Computed values

| formula | space group | system | method | volume per atom [Å3/atom] | expt. |
|---|---|---|---|---|---|
| double perovskite Sr2TiMoO6 | Fm-3m, no. 225 | - | r²SCAN | 12.3 | - |
| Sc3SiSe2 | Immm, no. 71 | - | r²SCAN | 20.5 | - |
| Sc3GaC | Pm-3m | - | r²SCAN | 17.8 | - |
| HfTi2Mo | F-43m, no. 216 | - | PBEsol | 17.1 | - |
| BaSrTi2O6 | R3m, no. 160 | - | r²SCAN+rVV10 | 12.3 | - |
| InSi2P | Pmn21 | - | r²SCAN+rVV10 | 22.5 | - |
| LiBiS2 | Fd-3m, no. 227 | - | r²SCAN | 21.6 | - |
| ScAl5N5 | P3m1 | - | r²SCAN | 11.4 | - |
| TiNbTe4 | P2/m, no. 10 | - | r²SCAN+D4 | 27.6 | - |
| 2H-MoSe2 | P63/mmc | - | r²SCAN+rVV10 | 20.9 | - |
| ReMn2CuSi5 | Imm2, no. 44 | - | r²SCAN | 11.8 | - |
| YInO2 | P3m1 | no spin | r²SCAN | 17.4 | - |
| Cs2Te2S | P21, no. 4 | - | r²SCAN+rVV10 | 40.4 | - |
| Li5Sr2Mg2O2F9 | Cmcm | - | r²SCAN | 10.8 | - |
| Mg2InB2 | P63/mmc | - | r²SCAN | 14.4 | - |
| MgAl2Ti5N9H2 | R3m, no. 160 | - | r²SCAN | 9.7 | - |
| RaNiO3 | Imma, no. 74 | - | HSE06 | 15.8 | - |
| C7H10BN3 | Cc, no. 9 | - | r²SCAN+D4 | 9.7 | - |
| BeNiO2 | Fdd2, no. 43 | - | r²SCAN+U | 8.7 | - |
| Hf2(CN2)F6 | I222, no. 23 | - | r²SCANh | 11.3 | - |
| LiPtSe | F-43m, no. 216 | - | r²SCAN+rVV10 | 17.0 | - |
| CsKPdC2 | C2/m, no. 12 | - | r²SCAN | 26.6 | - |
| KAuO2 | Pmmm | - | r²SCAN | 15.9 | volume 15.75 Å³/atom (diffraction) |
| MnAlSi | P4/nmm, no. 129 | - | r²SCAN | 13.9 | - |